We ran r²SCAN on YPd$_{2}$In (space group Fm$\bar{3}$m) and found that its volume is 19 Å^3/atom. We ran r²SCAN on zinc-blende aluminum monophosphide ((110)-plane biaxial strain: -1%) and found that its elastic strain energy is 2.466 meV atom⁻¹ and its average of the two in-plane principal stresses (tension taken as positive) is -1.932 GPa. We ran r²SCAN+D3(BJ) on 1T-platinum disulphide (space group P$\bar{3}$m1) ((10$\bar{1}$0)-plane biaxial strain: -3%) (remark: without LO-TO splitting) and found that its highest Γ-point phonon frequency is 353 1/cm. Experiment gives PtS2 (P-3m1) a highest zone-centre phonon of 343 cm⁻¹ (film, Raman). We ran optB88-vdW on Zn4SSe2Te (space group R3m) and found that its average DOS within approximately ±0.2 eV of the Fermi level is 0.203 states/eV per atom. When NbZnI$_{4}$ (space group C2/m) (at the lattice parameters of NbCdI$_{4}$) is calculated with rVV10, the average DOS within approximately ±0.2 eV of the Fermi level is 0.731 states/eV per atom. When delafossite silver gallate (space group R$\bar{3}$m) is calculated with MACE-MPA-0 (machine-learned potential), the volume is 13 Å^3/atom. In experiments on AgGaO2 (Pna21), the volume is 13.59 Å³/atom (293 K, diffraction). When BaGeF$_{4}$ (space group Amm2) is calculated with GGA-PBEsol, the volume is 18 Å^3/atom. When SrPt2ZnGa (space group I-4m2) is calculated with optPBE-vdW, the ΔH$_{f}$ is -0.8 eV/atom. When Au$_{2}$Ag$_{3}$ (space group R$\bar{3}$m) is calculated with GGA-PBEsol, the average DOS within approximately ±0.2 eV of the Fermi level is 0.271 states/eV per atom, the polycrystalline shear modulus in the Voigt-Reuss-Hill approximation is 33.75 GPa, the Young's modulus E in the Hill approximation is 93.85 GPa, the stiffness matrix element C11 is 205.7 GPa, the stiffness matrix element C12 is 123.8 GPa and the stiffness matrix element C13 is 104.2 GPa. When BeCu$_{2}$Br$_{4}$ (space group I$\bar{4}$2m) is calculated with GGA-PBEsol, the volume is 23 Å^3/atom. We ran r²SCAN on SiO2 (space group P21/c) (+1.5% biaxial strain in the (100) plane, other dimensions held) and found that its ε$_{s}$ is 4. In the lab, unstrained SiO2 (phase not stated) shows a static permittivity of 3.9. When Pt3S2Se4 (space group P3m1) is calculated with rev-vdW-DF2, the lowest Γ-point phonon frequency excluding acoustic modes (imaginary reported as negative) is 35.42 1/cm.